Calculated properties

With DFT-r2SCAN, we obtain for LaNiGa (P63/mmc) a V/N of 21.3 Å³/atom. As measured, LaNiGa (P21/c) has a volume of 20.64 Å³/atom (diffraction). Calculations on rhombohedral Co3Ga2Al2 (R-3m, #166) with DFT-r2SCAN yield a V/N of 12.7 Å³/atom. With DFT-PBEsol, we obtain for tetragonal Ti4Al5 (I4/mmm, #139) a V/N of 15.8 Å³/atom. Calculations on monoclinic MnS6F2 (C2/m, #12) with r2SCAN+D3(BJ) (remark: not the ground state) yield a V/N of 18.5 Å³/atom. Calculations on CuAu-ordered CuInS2 (P-4m2) with DFT-r2SCAN yield a V/N of 21.2 Å³/atom. When CuInS2 (I-42d) is measured, the volume is 21.04 Å³/atom (diffraction). Calculations on Ca2Zn3Al (Cm) with DFT-r2SCAN yield a V/N of 21.1 Å³/atom. Calculations on orthorhombic K2SBr3Cl3 (Fmm2, #42) with PBEsol+D3(BJ) yield a V/N of 25.4 Å³/atom. Calculations on orthorhombic Sc2Zr3Ti3P4 (Pmm2, #25) with SevenNet-l3i5 (machine-learned potential) yield a V/N of 17.2 Å³/atom. With DFT-PBEsol, we obtain for tetragonal BaMn2Bi2 (I4/mmm, #139) (remark: not the ground state) a V/N of 27.2 Å³/atom. With N12, we obtain for tetragonal SnZnHg2S4 (P-42m, #111) a V/N of 25.5 Å³/atom. Calculations on cubic MnAgCuAl (F-43m, #216) with PET-OMat-S (machine-learned potential) yield a V/N of 14.7 Å³/atom. Calculations on tetragonal Cs2CaI4 (I4/mmm, #139) with DFT-PBEsol yield a V/N of 49.4 Å³/atom. Calculations on tetragonal Zr2Ni2Sb (P4/mbm, #127) with DFT-r2SCAN yield a V/N of 17.2 Å³/atom. Calculations on Hf7NbIn4 (Cm) with MACE-MPA-0 (machine-learned potential) yield a V/N of 21.5 Å³/atom. Calculations on Sc2Zn2Sn (C2/m) with DFT-r2SCAN yield a V/N of 19.2 Å³/atom. With DFT-r2SCAN, we obtain for tetragonal La4PdAg3 (P4/mmm, #123) a V/N of 27.0 Å³/atom. With N12, we obtain for monoclinic SrSn2Te3 (C2/m, #12) a V/N of 33.5 Å³/atom. Calculations on triclinic Ti2Ta2C3 (P-1, #2) with DFT-HSE06 yield a V/N of 11.9 Å³/atom. Calculations on tetragonal LaCrCl2F4 (I4/mmm, #139) with DFT-HSE06 yield a V/N of 23.0 Å³/atom. With MACE-MPA-0 (machine-learned potential), we obtain for orthorhombic HfTiSi2O8 (Immm, #71) a V/N of 9.7 Å³/atom. With DFT-HSE06, we obtain for monoclinic Ag7AuAl2Sb (Cm, #8) a V/N of 17.9 Å³/atom. With DFT-HSE06, we obtain for GaAl2N3 (Cc) a V/N of 10.7 Å³/atom. With PET-OMat-S (machine-learned potential), we obtain for BaIr2B2 (I4/mmm) a V/N of 18.3 Å³/atom. With DFT-PBEsol, we obtain for tetragonal LaMnIn5 (P4/mmm, #123) a V/N of 23.9 Å³/atom.